Simulation summary

[DFT-r2SCAN] AcNaO2 (space group R-3m): ΔHf = -2.76 eV/atom
[r2SCAN+U+rVV10] potassium tetrachloridoferrate(III) (space group P1): ΔHf = -1.46 eV/atom
[DFT-r2SCAN] cubic NiP2 (space group Pa-3): atomic volume = 13.4 Å³/atom [measured: NiP2 (C2/c): volume = 14.59 Å³/atom (diffraction)]
[DFT-HSE06] KS2Y (space group R3m): magnetic moment = 0.00 μB per atom
[r2SCAN+rVV10] Cu4NbS4Cl (space group Ima2): atomic volume = 18.7 Å³/atom
[DFT-PBE] hexagonal Laves phase Ru2Sc: ΔHf = -0.38 eV/atom
[DFT-r2SCAN] CaFe8Nb4 (space group P6/mmm): highest magnetic moment on any atom = 2.86 Bohr magnetons, net magnetization = 0.00 T, magnitude of the spin polarisation of the Fermi-level density of states = 0.0 %, energy of the lowest non-ferromagnetic order relative to the ferromagnetic state = -13.5 meV per magnetic atom
[DFT-r2SCAN] Ruddlesden-Popper F7K3Mn2: ρ_calc = 3.19 g/cm3, decomposition energy (negative if stable) = -1 meV/atom, atomisation energy per atom = 4.25 eV/atom
[r2SCAN+D4] rhombohedral Bi2Te3 (space group R-3m): ΔHf = -0.27 eV/atom [measured: formation enthalpy = -78.24 kJ/mol, or -0.1622 eV/atom (298 K)]
[DFT-r2SCAN] C8Nb7 (space group Fm-3m): ρ_calc = 7.01 g/cm3, decomposition energy (negative if stable) = 266 meV/atom, atomisation energy per atom = 7.40 eV/atom, total density of states (TDOS) at EF = 0.23 per eV per atom
[DFT-r2SCAN] MnNi4P (space group P3m1): atomic volume = 11.3 Å³/atom
[DFT-r2SCAN] CuMn3RbS4 (space group Cmme): magnetic moment = 0.00 μB per atom